DFT results

formula	symmetry	case	functional	result	expt.
trigonal S (sulphur)	P3_221, no. 154	-	PBE0	computed widest band gap in the vicinity of the Fermi level 4.422 eV; computed gap between the highest occupied and lowest unoccupied levels 4.422 eV	S (Fddd): band gap = 2.65 eV (direct)
orthorhombic ordered Ge0.0625Si0.9375	Amm2, no. 38	point defect B_Si (site 4 of 8), 1 out of 30	GGA-PBEsol	computed widest band gap in the vicinity of the Fermi level 0.385 eV; computed gap between the highest occupied and lowest unoccupied levels 0.000 eV	-
monoclinic Cl2 Co1 H4 O2	C2/m, no. 12	point defect Ni_Co, 1 out of 4	PBEsol0	computed widest band gap in the vicinity of the Fermi level 4.887 eV; computed gap between the highest occupied and lowest unoccupied levels 4.887 eV; net spin magnetic moment per cell 11 μ_B; largest on-site spin moment 2.700 μ_B	-
stishovite (silicon dioxide)	P4_2/mnm, no. 136	point defect N_O, biaxial ε_∥ = +1% on (001), 3.12% N	HSEsol	computed widest band gap in the vicinity of the Fermi level 4.403 eV; computed gap between the highest occupied and lowest unoccupied levels 2.839 eV; net spin magnetic moment per cell 1 μ_B; largest on-site spin moment 0.597 μ_B	undoped SiO2 (P42/mnm): optical gap = 8.75 eV (single crystal, 290 K, optical absorption threshold)
SnF4	I4/mmm	under +0.8% of biaxial strain in the (001) plane	HSE06+D3(BJ)	computed widest band gap in the vicinity of the Fermi level 5.275 eV; computed gap between the highest occupied and lowest unoccupied levels 5.275 eV	-
monoclinic Ge1 N4 Si2	Pm, no. 6	point defect O_N (site 4 of 8), 1 out of 16	PBE+D3(BJ)	computed widest band gap in the vicinity of the Fermi level 3.099 eV; computed gap between the highest occupied and lowest unoccupied levels 0.000 eV	-
HgTe	P3221	Zn substituting for Hg, 1 in 12	HSE06@PBE	computed widest band gap in the vicinity of the Fermi level 1.082 eV; computed gap between the highest occupied and lowest unoccupied levels 1.082 eV	undoped HgTe (phase not stated): band gap = 0.0 eV (zero-gap material)
trigonal Cd3 Hg1 S3 Se1	P3m1, no. 156	-	HSE06@PBE	computed widest band gap in the vicinity of the Fermi level 1.171 eV; computed gap between the highest occupied and lowest unoccupied levels 1.171 eV	-